{"compound": "C14 ScOs2", "method": "PBEsol", "atomic volume [Å3/atom]": 16.2}
{"compound": "GaTaO4", "space_group": "Cmc21", "system": "+2% biaxial strain in the (010) plane", "method": "GLLB-SC", "calculated band-gap energy [eV]": 4.58, "measured": "unstrained GaTaO4 (P2/c): band gap = 4.61 eV (powder, diffuse reflectance)"}
{"compound": "VCr2", "space_group": "P-3m1", "method": "PBEsol", "formation energy per atom [eV per atom]": 0.29}
{"compound": "La2Co3Cu3", "space_group": "Pmmm", "system": "+2.4% biaxial strain in the (001) plane, other dimensions held", "method": "RPBE", "remark": "doubtful", "density of states within about 0.2 eV of the Fermi energy [states/eV per atom]": 0.695}